full-Heusler MgPd2Sb
functional: r²SCAN
V/N: 17.1 Å³/atom

Sr6PdN (C2/m)
functional: r2SCAN+rVV10
V/N: 38.2 Å³/atom

CaMg0.5Fe0.5Si2O6 (C2/c), random solid solution
functional: r2SCAN+U
V/N: 11.2 Å³/atom

Fe3B0.75C0.25 (Pnma), random alloy
functional: r²SCAN
V/N: 9.9 Å³/atom

Lu1.5Bi0.5Sn2O7 (Fd-3m), random alloy
functional: r²SCAN
V/N: 12.7 Å³/atom

Lu1.5Y0.5O3 (Ia-3), random solid solution
functional: r²SCAN
V/N: 14.2 Å³/atom

BaBiBS4 (C2/m)
functional: r²SCAN
V/N: 25.6 Å³/atom
experiment: volume 24.76 Å³/atom (293 K, diffraction)

Ba3TiO5 (I4/mcm)
functional: r²SCAN
V/N: 17.6 Å³/atom

Sn2SeS3 (Pm)
functional: r2SCAN+rVV10
V/N: 23.9 Å³/atom

In0.892Al0.108P (F-43m), random alloy
functional: r2SCAN+rVV10
V/N: 24.9 Å³/atom

Ge0.378Pb0.622Se (Fm-3m), random solid solution
functional: r2SCAN+rVV10
remark: The cell didn't keep the structure that is given, since the atoms of one kind of site moved 0.12 Å together, so its values are those of a distorted form
V/N: 27.2 Å³/atom

NiFe5O8 (R-3m)
functional: r²SCAN
V/N: 10.3 Å³/atom

Mo0.125Al0.875P (F-43m), random solid solution
functional: r²SCAN
V/N: 20.6 Å³/atom

delafossite silver indium oxide
functional: r²SCAN
V/N: 14.8 Å³/atom
experiment: volume 14.63 Å³/atom (diffraction)

CaCuAuSi2 (I4/mmm), random solid solution
functional: r²SCAN
V/N: 17.5 Å³/atom

La3FeInS7 (P6_3)
functional: r²SCAN
V/N: 23.7 Å³/atom
experiment: volume 23.27 Å³/atom (173 K, diffraction)

BaZr2F10 (C2/c)
functional: r²SCAN
V/N: 15.4 Å³/atom
experiment: volume 14.96 Å³/atom (diffraction)

In0.1Sc0.9NbO4 (P2/c), random solid solution
functional: r²SCAN
V/N: 11.7 Å³/atom

Ga0.756Al0.244Sb (F-43m), random alloy
functional: r2SCAN+rVV10
V/N: 28.6 Å³/atom

AlTi2O5 (Cmcm)
functional: r²SCAN
V/N: 10.8 Å³/atom

AmBr2F (Cm)
functional: r2SCAN+rVV10
V/N: 25.3 Å³/atom

C16H14N4O6 (P21/c)
functional: r2SCAN+rVV10
V/N: 9.1 Å³/atom

CrNb3S6 (P6_322)
functional: r²SCAN
V/N: 17.7 Å³/atom

MnPtCl6 (C2)
functional: r2SCAN+U+rVV10
V/N: 23.9 Å³/atom

TeS0.5O1.5 (P4_12_12), random solid solution
functional: r²SCAN
remark: The cell didn't keep the structure that is given, since its atoms moved up to 1.8 Å from their sites, so its values are those of a distorted form
V/N: 19.8 Å³/atom

Mo3Ge0.5Ga0.5 (Pm-3n), random alloy
functional: r²SCAN
V/N: 15.0 Å³/atom

ScZr4Se8 (R-3m)
functional: r²SCAN
V/N: 24.2 Å³/atom

orthorhombic calcium zirconate
functional: r²SCAN
V/N: 12.9 Å³/atom
experiment: volume 12.87 Å³/atom (diffraction)

AgCuAl2Te4 (I-4)
functional: r2SCAN+rVV10
V/N: 28.6 Å³/atom

SrCr0.25Mo0.75O4 (I4_1/a), random solid solution
functional: r²SCAN
V/N: 14.5 Å³/atom

SrRu0.5Zr0.5O3 (Pnma), random solid solution
functional: r²SCAN
V/N: 13.0 Å³/atom

Gd2Si2O7 (P21/c)
functional: r²SCAN
V/N: 11.9 Å³/atom
experiment: Gd2Si2O7 (P-1): volume 12.29 Å³/atom (diffraction)